First-principles data

Q: What does PBEsol give for Ti5Al2C3 MAX phase (+2% uniaxial deformation along [1-100])?
A: The lattice constant a is 3.090 Å, the lattice constant c is 48.00 Å, the density is 4.182 g/cm³, the mean distance to the nearest neighbour is 2.245 Å, the shortest distance from C to its first shell of neighbours is 2.060 Å and the longest distance from C to its first shell of neighbours is 2.203 Å.
Measurements on unstrained Ti5Al2C3 (R-3m) find a = 3.064, c = 48.23 Å (powder, X-ray diffraction).

Q: What does LDA give for tetragonal ZrS2 (space group P42/nmc) (remark: without LO-TO splitting)?
A: The highest zone-center phonon is 381 cm-1.
In the lab, ZrS2 (1T trigonal (phase I), P-3m1) shows a highest zone-centre phonon of 332.7 cm⁻¹ (powder, Raman scattering).